Ta5Cu [P4/mmm]
functional: BEEF-vdW
volume: 17.4 Å³/atom

Cd2Pb3S3Te2 [R3m, No. 160]
functional: GGA-PBEsol
volume: 26.0 Å³/atom

zirconium manganese cobalt germanide (ZrMnCoGe) [F-43m, No. 216], -1.5% biaxial strain in the (001) plane
functional: GGA-PBEsol
volume: 13.0 Å³/atom

Sn3Au4GeAs4 [P1, No. 1]
functional: GGA-PBEsol
volume: 23.5 Å³/atom

InLiNa2Br2Cl4 [P1, No. 1]
functional: DFT-LDA
volume: 24.4 Å³/atom

intermetallic La2PtCuZn4 [Amm2, No. 38]
functional: PET-MAD-S 1.6 (machine-learned potential)
volume: 19.6 Å³/atom

rhombohedral NbKO3
functional: r2SCAN+D3(BJ)-ATM
volume: 12.9 Å³/atom
measured: NbKO3 (P4mm): volume 12.98 Å³/atom (diffraction)

OsHBr6 [C2/m], at 2 GPa
functional: optB88-vdW
volume: 24.0 Å³/atom

V2WS2Se4 [Cm, No. 8]
functional: HSE06+D3(BJ)
volume: 18.0 Å³/atom

W3Ta [Pm-3n]
functional: EAM (force field)
volume: 16.7 Å³/atom

Sc2Te2S [R-3m, No. 166]
functional: vdW-DF2
volume: 29.0 Å³/atom

Cu3AsSe3S [R3m], at 4 GPa
functional: HSE12s
volume: 19.8 Å³/atom

intermetallic WCo3Al2 [P4/mmm, No. 123], +1.5% biaxial strain in the (001) plane
functional: AM05
volume: 11.8 Å³/atom

niobium germanide (Nb7Ge) [Pm-3, No. 200]
functional: HISS
volume: 17.6 Å³/atom

lithium tin arsenide (LiSnAs) [R-3m, No. 166]
functional: rev-vdW-DF2
volume: 23.4 Å³/atom

Al2In3As4Sb [Imm2, No. 44]
functional: r2SCAN meta-GGA
volume: 27.3 Å³/atom